Crystal & Symmetry & System & Functional & Remark & Result & experiment \\
\hline
FeB4 & Pnnm & -2.4% biaxial strain in the (100) plane & PET-MAD-S 1.6 (machine-learned potential) & - & volume per atom 6.8 Å^3/atom & unstrained FeB4 (Pnnm): volume 7.28 Å³/atom (diffraction) \\
BaSrHf2O6 & Fm-3m & - & PET-OMat-S (machine-learned potential) & - & energy per atom referenced to the P4/mmm-ordered phase with 33% unlike pairs 3.363 meV atom⁻¹ & - \\
tungsten zirconium selenide W3ZrSe8 & Pmm2, orthorhombic & - & rev-vdW-DF2 & - & volume per atom 21.9 Å^3/atom & - \\
Al6PAs5 & P3m1, trigonal & - & PET-OMat-S (machine-learned potential) & without LO-TO splitting & highest phonon wavenumber at q = 0 (without LO–TO splitting) 431 cm⁻¹ & - \\
ordered Mg0.2Zn0.8S & R3m, rhombohedral & biaxially strained by +1.5% in the (0001) plane & DFT-PBE & - & lowest optical phonon frequency at Γ (imaginary shown as negative) 44.59 cm⁻¹; direction-averaged optical dielectric constant 5.529; static refractive index n(0) averaged over directions 2.351; linear birefringence (e-ray index minus o-ray index) -0.042 & - \\
Mn2CoNi intermetallic & P4/mmm, tetragonal & - & DFT (LDA) & - & volume per atom 11.0 Å^3/atom & - \\
MnOsPtGa intermetallic & F-43m, cubic & - & PET-OMat-S (machine-learned potential) & not the ground state & modulus of rigidity (Hill average) 71.59 GPa; E_VRH 192.1 GPa; single-crystal elastic constant C11 251.5 GPa; single-crystal elastic constant C12 177.3 GPa; single-crystal elastic constant C44 110.9 GPa; polycrystalline Poisson's ratio ν (Hill average) 0.342 & - \\
molybdenum gallium telluride Mo4GaTe8 & F-43m, cubic & - & PET-OMat-S (machine-learned potential) & - & modulus of rigidity (Hill average) 40.52 GPa; E_VRH 99.54 GPa; single-crystal elastic constant C11 111.3 GPa; single-crystal elastic constant C12 35.90 GPa; single-crystal elastic constant C44 42.53 GPa & - \\